C5H3Br2Cl2HgN (P21/c): theory against experiment

Volume: calculated: r2SCAN+rVV10 16.98 Å³/atom | expt.: 17.93 Å³/atom (293 K, diffraction)